First-principles data

When Ba3ZnSb2O9 in P63/mmc is calculated with DFT (PBEsol), the formation enthalpy is -2.16 eV per atom.
When Ta5Ge3 in I4/mcm is calculated with r²SCAN-L, the formation enthalpy is -0.33 eV per atom.
We ran DFT (PBEsol) on griceite (LiF) and found that its formation enthalpy is -2.96 eV per atom. Experimentally, it has a formation enthalpy of -611.7 kJ/mol (298 K).
When Th3N4 in R-3m is calculated with AM05, the formation enthalpy is -1.58 eV per atom. In the lab, it shows a formation enthalpy of -1315 kJ/mol, or -1.947 eV/atom (298 K).
We ran r²SCAN+rVV10 on cubic CoS2 in Pa-3 and found that its formation enthalpy is -0.50 eV per atom. In the lab, it shows a formation enthalpy of -33.5 kcal/mol (298 K).
When full-Heusler SnTiNi2 is calculated with vdW-DF2, the formation enthalpy is -0.27 eV per atom. Measurements on it find a formation enthalpy of -187 kJ/mol, or -0.485 eV/atom (298 K, direct reaction calorimetry).
When hexagonal NbSi2 is calculated with B3LYP, the formation enthalpy is -0.30 eV per atom. In the lab, NbSi2 (P6222) shows a formation enthalpy of -32.1 kcal/mol (298 K).
When trigonal MgBr2 in P-3m1 is calculated with OFR2, the formation enthalpy is -1.56 eV per atom. As measured, it has a formation enthalpy of -519 kJ/mol (298 K).